Calculated properties

When PbBi2HfO6 [R32] (at 6 GPa) is calculated with HSE06, the theoretical Eg (direct) is 1.596 eV. When ordered GaAs0.6Sb0.4 [Cm, #8] (-2.25% biaxial strain in the (001) plane) is calculated with r2SCAN, the theoretical Eg (direct) is 0.208 eV. Experiment gives GaAs0.6Sb0.4 (alloy, F-43m) a band gap of 0.95 eV (298 K, E0 transition; flash-evaporated films and bulk samples, optical measurement). We ran HSE06@PBE on ordered In0.25Ga0.375Al0.375N [Pm, #6] (-0.5% biaxial strain in the (001) plane) and found that its theoretical Eg (direct) is 2.251 eV. We ran HSE06@PBE on NaH [Fm-3m] (-2.25% biaxial strain in the (001) plane, other dimensions held) and found that its theoretical Eg (direct) is 5.925 eV. When CdCl2 (cadmium(II) chloride) [R-3m, #166] (-1.5% uniaxial strain along [1-100]) is calculated with HSE06@PBE, the theoretical Eg (direct) is 4.916 eV. In the lab, unstrained CdCl2 (R-3m) shows a band gap of 6.4 eV (single crystal, near-normal-incidence reflectance). We ran PW91 on TiBi2S6 [Fdd2, #43] (+1.5% biaxial strain in the (001) plane) and found that its theoretical Eg (direct) is 1.169 eV. When lanarkite-type dilead molybdate (+3% uniaxial strain along [100], other dimensions held) is calculated with PBEsol+U, the theoretical Eg (direct) is 3.019 eV. We ran r2SCANh on Pb2CuO2Br [R-3m, #166] and found that its theoretical Eg (direct) is 2.794 eV. We ran GW (G₀W₀@PBE) on InGa5P3As3 [Cm, #8] and found that its theoretical Eg (direct) is 1.423 eV. When ordered GaTe0.25Se0.75 [P3m1, #156] (-2% biaxial strain in the (0001) plane) is calculated with LDA, the theoretical Eg (direct) is 0.462 eV. When Bi3SbTe6 [R3m, #160] (-1.5% biaxial strain in the (0001) plane, other dimensions held) is calculated with HSE03, the theoretical Eg (direct) is 0.561 eV. We ran r2SCAN on La2YCu3O6 [C2/m] and found that its theoretical Eg (direct) is 2.846 eV. When ordered MoS1.25Se0.75 [Pm, #6] (Pm order with 55% unlike pairs) is calculated with PBE+D3(BJ), the theoretical Eg (direct) is 1.184 eV. We ran r2SCAN on Ti2N2O [Cmc21] and found that its theoretical Eg (direct) is 2.522 eV. We ran HSE06 on an atomically thin sheet of ZrSnS4 and found that its theoretical Eg (direct) is 1.726 eV. We ran HSE06 on SnGeSi8 [R3m] (+0.75% biaxial strain in the (0001) plane) (remark: doubtful: the step to a band edge, which was taken from another method's bands, may not hold here) and found that its theoretical Eg (direct) is 0.928 eV. We ran GFN1-xTB (tight binding) on ordered WSe1.25S0.75 [Cm, #8] and found that its theoretical Eg (direct) is 1.681 eV. When LaScTe3 [P3m1] (on the lattice of LaAlTe3) is calculated with B3PW91, the theoretical Eg (direct) is 2.092 eV. When wurtzite cadmium selenide is calculated with PBEsol, the theoretical Eg (direct) is 0.531 eV. Experimentally, it has a band gap of 1.73 eV (wurtzite). When PbGe2Te3 [P-3m1, #164] is calculated with LDA, the theoretical Eg (direct) is 0.558 eV. When CsMnI3 (cesium manganese iodide) [P63/mmc, #194] (-3.6% biaxial strain in the (0001) plane, other dimensions held) is calculated with r2SCAN, the theoretical Eg (direct) is 2.702 eV. When MgZnO2 [P4/mmm] (-0.75% biaxial strain in the (001) plane) is calculated with LDA, the theoretical Eg (direct) is 2.913 eV. When MgZnO2 (alloy, P63mc) is measured, the band gap is 4.5 eV (film). We ran PBE0@PBE on NaYZr2O6 [Amm2, #38] and found that its theoretical Eg (direct) is 6.150 eV. We ran HSE06@PBE on CdP2 [I4122] and found that its theoretical Eg (direct) is 2.240 eV. Measurements on CdP2 (P43212) find a band gap of 2.02 eV (single crystal, 293 K). When InGaO3 [R32, #155] is calculated with mBJ, the theoretical Eg (direct) is 3.498 eV. When InGaO3 (β-Ga2O3 type, C2/m) is measured, the band gap is 3.3 eV (approximate). We ran rSCAN on a sheet of Ga2SeS and found that its theoretical Eg (direct) is 2.741 eV. When TiWO5 [Pm, #6] (at 5 GPa) is calculated with r2SCAN0, the theoretical Eg (direct) is 3.442 eV. When NaNbO3 (sodium niobium oxide) [R3m, #160] is calculated with GW (G₀W₀@PBE), the theoretical Eg (direct) is 4.919 eV. In the lab, NaNbO3 (Pbcm) shows a smallest direct gap of 4.45 eV (295 K, spectroscopic ellipsometry). We ran MS2 on GaAl2N3 [Cm, #8] and found that its theoretical Eg (direct) is 3.320 eV. In experiments on GaAl2N3 (alloy, P63mc), the band gap is 4.87 eV (film, optical transmittance and reflectance). When 1T-hafnium diselenide [P-3m1, #164] (+0.8% biaxial strain in the (0001) plane) is calculated with GW (G₀W₀@PBE), the theoretical Eg (direct) is 2.180 eV. Experiment gives unstrained HfSe2 (1T, P-3m1) a smallest direct gap of 2.02 eV (reflectivity). We ran PBEsol on ordered Sn0.125Ge0.125Si0.75 [Pm, #6] (-0.75% uniaxial strain along [010]) (remark: doubtful: the gap is so narrow that the bands may be crossed or inverted) and found that its theoretical Eg (direct) is 0.157 eV. When double perovskite Cs2AgInF6 is calculated with HSE06, the theoretical Eg (direct) is 3.948 eV.